Simulation summary

crystal & symmetry & case & theory & volume [Å³ per atom] & measured \\
\hline
ZrHfSbAs & P$\bar{3}$m1, no. 164 & - & mBEEF & 21.4 & - \\
Pt$_3$Rh & Pm$\bar{3}$m, no. 221 & (001) in-plane biaxial strain of -1.2% & PET-OMat-S (machine-learned potential) & 15.1 & - \\
Pd$_2$Ba$_2$SeS$_3$ & Pm, no. 6 & - & PBEsol & 25.4 & - \\
BiScO$_3$ & C2/m, no. 12 & - & MACE-MPA-0 (machine-learned potential) & 14.8 & BiScO3 (C2): volume 13.73 Å³/atom (diffraction) \\
Mo$_3$TiSe$_2$Te$_6$ & P3m1, no. 156 & - & r2SCAN+rVV10 & 24.9 & - \\
Y$_4$Ge$_3$ & I$\bar{4}$3d, no. 220 & 1.5 GPa & r2SCAN & 24.2 & - \\
Mn2Co21B6 & Fm-3m & -0.75% biaxial strain in the (001) plane & PBEsol & 9.3 & - \\
Pd$_5$Ti$_3$ & P4/mmm, no. 123 & ε_[100] = -1.2%, uniaxial & EAM (force field) & 16.4 & - \\